Calculated properties

1. AgAl2NaS4 [I-4]: HSE06 computed min. direct gap 3.821 eV
2. Ba2Nb2O7 [C2/m]: r2SCAN computed min. direct gap 4.824 eV
3. ordered Mg0.5Zn0.5Se [P-4m2]: DD-PBE0 computed min. direct gap 2.983 eV
4. O4SnSr2 [Cmce], (100) biaxial strain, ε = -3%: r2SCAN+D3(BJ) computed min. direct gap 4.162 eV [observed: unstrained O4SnSr2 (Cmce): optical gap 4.6 eV (roughly, at an unstated temperature, by optical absorption)]